Simulation summary

## Bi3SbSe2Te4 (010) in Cm, monoclinic, 8.6 Å thick
GGA-PBEsol results
ionization energy: 4.74 eV

## ordered InSe0.5S0.5 in P3m1, trigonal, free-standing 2D crystal, 1-layer
HSE06@PBE results
remark: doubtful
ionization energy: 6.79 eV

## Zn4TeSe2O in P-42m
TPSS results
formation energy: -0.65 eV/atom

## AlGa2NP2 (11-20) in P3m1, trigonal, 7.3 Å thick
WC results
calculated smallest direct gap: 1.410 eV

## zinc blende GaN (110), 8.0 Å thick
GGA-PBE results
ionization energy: 5.71 eV
expt.: GaN (P63mc): ionisation energy 7.5 eV (p-type; sum of electron affinity and band gap)

## Ge5Si2C5 in Pm
PET-OMat-S (machine-learned potential) results
bulk modulus: 138 GPa

## ordered W0.5Mo0.5Si2 in Cmme, orthorhombic
PET-MAD-S 1.6 (machine-learned potential) results
lowest optical phonon at the zone centre (negative if imaginary): 132.7 cm⁻¹

## zinc blende BiTl (110), 9.7 Å thick
r2SCAN+SOC results
remark: doubtful: the cells may differ in a second way, such as a distortion that only some of them made, so their differences needn't come from the stated change
density of states within about 0.2 eV of the Fermi level: 0.142 states/eV per atom

## Sb, (0001)-oriented slab, thickness ≈ 7 Å, Sn substituted for the outermost Sb
GGA-PBEsol results
density of states within about 0.2 eV of the Fermi level: 0.782 states/eV per atom

## indium gallium phosphide (In2GaP3) in P3m1, trigonal, Pb_In center (site 2 of 2), site fraction 1/8
SevenNet-l3i5 (machine-learned potential) results
substitution energy: 1.01 eV

## Sb2Te3 in R-3m, rhombohedral, free-standing 2D crystal, number of layers: 3
r2SCAN+rVV10 results
calculated smallest direct gap: 0.323 eV

## Co-Ni-Al compound CoNiAl2 in Pmma, orthorhombic, (100) surface, 8.1 Å thick
GGA-PBEsol results
mean distance to the nearest neighbour: 2.410 Å
distance between the film's outermost nuclei: 6.352 Å
shortest distance between two atoms: 2.368 Å

## Ta-Mo compound TaMo in Cmmm, orthorhombic, (100) surface, 9.6 Å thick
GGA-PBE results
density of states within about 0.2 eV of the Fermi level: 1.221 states/eV per atom

## vanadium tin sulfide (VSn3S8) in P-3m1, trigonal, free-standing 2D crystal, 1-layer
LDA results
spin polarisation near the Fermi level: 87.89 %
largest spin moment on one atom: 1.018 μB

## RuRh in P-6m2, (11-20) surface, 6.7 Å film
RPBE results
work function: 4.28 eV

## ordered W0.5Mo0.5SSe in Cm, monoclinic
HSE06@PBE results
calculated band gap: 1.33 eV
expt.: W0.5Mo0.5SSe (alloy, P63/mmc): optical gap 1.74 eV (nanostructure, UV-Vis absorbance)

## SnPbO2 in P4/nmm, neutral Sn vacancy, 32-atom cell
r²SCAN results
calculated widest gap near the Fermi level: 0.932 eV
calculated gap between filled and empty levels: 0.000 eV

## ordered ZnS0.25Se0.5Te0.25 (11-20) in P3m1, trigonal, 4.0 Å thick
GGA-PBEsol results
ionization energy: 5.94 eV

## A15 PbNb3 in Pm-3n, cubic, In_Pb center, 25% In substitution
revPBE results
remark: doubtful
density of states within about 0.4 eV of the Fermi level: 1.159 states/eV per atom

## MoSeTe in P-3m1, trigonal, free-standing 2D crystal, number of layers: 3
rSCAN results
remark: doubtful
electron affinity: 3.74 eV

## BN in Cmc21, orthorhombic, Si_N center, +1.6% biaxial strain in the (11-20) plane, 1/16 doping
PBE+D3(BJ) results
net spin moment of the cell: 0.998 μB
largest spin moment on one atom: 0.196 μB

## Cr4MoW3N8 in P-3m1
PET-OMat-S (machine-learned potential) results
remark: doubtful: the cell and its end members may not have kept one structure
energy of mixing from CrMoN2 and CrWN2 in the P-3m1 structure: -1.261 meV/atom

## MgCdSSe in P3m1, (11-20) surface, 6.3 Å film
MACE-MPA-0+D3(BJ) (machine-learned potential) results
surface energy: 0.58 J/m2

## B19 IrMo in Pmma, orthorhombic
LDA results
density of states within about 0.2 eV of the Fermi level: 0.692 states/eV per atom
mean Fermi velocity: 5.374 10⁵ m/s

## Sn4S5Se3 in P1, Cl substituting for S (site 5 of 5), 1 in 10
PBE+D3(BJ) results
lattice constant a: 3.760 Å
lattice constant b: 6.476 Å
lattice constant c: 12.38 Å
mean distance from the doped site to its 3 nearest neighbours: 2.782 Å
change in volume per atom: 0.807 %

## WMoS4 in Cm, sheet, 1 layer
GLLB-SC results
calculated band gap: 2.35 eV
expt.: WMoS4 (alloy, P63/mmc): optical gap 1.87 eV (1 layer, reflectance contrast at room temperature)

## B2 CsI, I_i⁰ center, 32-atom host supercell, Cs-rich regime
GGA-PBE results
formation energy: 4.23 eV

## cesium chromium iron chloride (Cs2CrFeCl6) in C2/m, monoclinic
GGA-PBEsol results
mean distance from Cr to its 4 nearest neighbours: 2.407 Å
mean distance from Fe to its 4 nearest neighbours: 2.447 Å

## ordered Hg0.5Zn0.5S0.75Se0.25 in P3m1, trigonal, In_Zn center (site 1 of 4), site fraction 1/12
GGA-PBE results
lattice constant a: 4.101 Å
lattice constant c: 27.14 Å
mean distance from the doped site to its 4 nearest neighbours: 2.638 Å
change in volume per atom: 1.648 %

## zirconium tantalum carbide (ZrTaC2) in R-3m, rhombohedral, (11-20) surface, 8.0 Å thick
GGA-PBEsol results
surface energy: 3.55 J/m2

## GeSiN2O in Cm, monoclinic, Ga_Si center, 25% Ga substitution
r²SCAN results
calculated gap between filled and empty levels: 0.000 eV

## HfSeTe, Sb substituting for Se in a sheet, 25% Sb
LDA results
density of states within about 0.4 eV of the Fermi level: 0.280 states/eV per atom